Within WC, the (0001) surface of hexagonal diamond Si in P63/mmc (9.5 Å film, hydrogen-capped) is found to have an IP of 4.59 eV.
The (001) surface of ZnSnO3 in C2/m (5.8 Å film) was studied in LDA, where its IP equals 7.94 eV.
Al3GaO6(11-20) surface in R-3, rhombohedral (slab thickness = 7.3 Å) was studied in PBE0@PBE, where its IP equals 9.01 eV.
C2Na2Pt(11-20) surface in P-3m1, trigonal (slab thickness = 9.1 Å) was studied in SCAN, where its IP equals 3.54 eV.
In experiments on ClK (Fm-3m), the ionisation energy is 8.6 eV (slow-electron absorption). Within GGA-PBEsol, the (110) face of sylvite (ClK) (slab thickness = 8.8 Å) is found to have an IP of 5.85 eV.
Within LAK, GaInSb2(11-20) surface in P3m1, trigonal (slab thickness = 8.9 Å) is found to have an IP of 4.88 eV.
Within r²SCAN, Al3As2P(11-20) surface in P3m1, trigonal (slab thickness = 7.9 Å) is found to have an IP of 5.76 eV.
Measurements on O2Si (amorphous) find an ionisation energy of 9.4 eV. α-quartz O2Si(0001) surface (slab thickness = 10.9 Å) was studied in RPBE, where its IP equals 8.25 eV.
Within LDA, a sheet of In2PBr in Pmn21 (2 layers) (remark: doubtful: the k-points may have missed a band edge, or a crossing of bands) is found to have an IP of 5.91 eV.
Cd2STe(11-20) surface in P3m1, trigonal (slab thickness = 4.3 Å) was studied in PBE+D3(BJ), where its IP equals 5.70 eV.
Within PBE+D3(BJ), a sheet of InGaSe2 in P-3m1 (3 layers) (remark: doubtful) is found to have an IP of 5.54 eV.
Within HSE06@PBE, a sheet of SnGe2S3Se3 in P31m (3 layers) (remark: doubtful: the smearing may have much effect on the result) is found to have an IP of 5.95 eV.
Experimentally, AlN (P63mc) has an ionisation energy of 9.5 eV (air-exposed epitaxial film, unchanged after sputter and anneal, synchrotron ARUPS). AlN(001) surface in Fm-3m, cubic (slab thickness = 6.1 Å) was studied in GGA-PBE, where its IP equals 4.89 eV.
Within GGA-PBEsol, LuNbO4(001) surface in P2_1, monoclinic (slab thickness = 10.7 Å) is found to have an IP of 3.70 eV.
La2O2Te(101) surface in I4/mmm, tetragonal (slab thickness = 3.9 Å) was studied in GGA-PBE, where its IP equals 3.42 eV.
The (11-20) surface of InGa2Al2As5 in R3m (6.1 Å film) was studied in GGA-PBEsol, where its IP equals 5.15 eV.
A 2D sheet of Ge2S5Se3Sn2 was studied in GGA-PBEsol (remark: doubtful), where its IP equals 6.20 eV.
MgS4Zn3(11-20) surface in P3m1, trigonal (slab thickness = 3.8 Å) was studied in HSE06@PBE, where its IP equals 7.24 eV.
La2S3(010) surface in Pnma, orthorhombic (slab thickness = 8.2 Å) was studied in revPBE+D3, where its IP equals 4.67 eV.
Al2NP(11-20) surface in P3m1, trigonal (slab thickness = 7.0 Å) was studied in LDA, where its IP equals 5.40 eV.
Within HSE06@PBE, BeCdHgTe3(11-20) surface in P3m1, trigonal (slab thickness = 6.7 Å) is found to have an IP of 5.66 eV.
LaO3Y(11-20) surface in P3m1, trigonal (slab thickness = 5.7 Å) was studied in WC, where its IP equals 3.65 eV.
Within HSE06@PBE, BiNaSe2(11-20) surface in R3m, rhombohedral (slab thickness = 7.4 Å) is found to have an IP of 5.59 eV.
Within GGA-PBE, tetragonal O2Zr(100) surface (slab thickness = 3.6 Å) is found to have an IP of 6.23 eV.
Within LDA, ilmenite-type MgO3Sn(11-20) surface in R-3, rhombohedral (slab thickness = 5.2 Å) is found to have an IP of 7.11 eV.
Al2O3(0001) surface in P3_121, trigonal (slab thickness = 5.5 Å) was studied in GGA-PBEsol, where its IP equals 6.89 eV.
AlAsAuBr(010) surface in Cc, monoclinic (slab thickness = 18.2 Å) was studied in GGA-PBEsol, where its IP equals 5.23 eV.
The (100) face of argutite (GeO2) (slab thickness = 4.5 Å) was studied in RPBE, where its IP equals 8.46 eV.
chalcopyrite GeP2Zn(110) surface (slab thickness = 5.8 Å) was studied in GGA-PBEsol, where its IP equals 5.40 eV.
HfO4Si(110) surface in F-43m, cubic (slab thickness = 11.7 Å) was studied in PBE0@PBE, where its IP equals 7.21 eV.
Within LDA, a 2D sheet of 1T-Se2Sn in P-3m1, trigonal (2 layers thick) is found to have an IP of 6.14 eV.
polar orthorhombic HfO2(010) surface in Pca2_1, orthorhombic (slab thickness = 15.2 Å) was studied in GGA-PBE, where its IP equals 7.05 eV.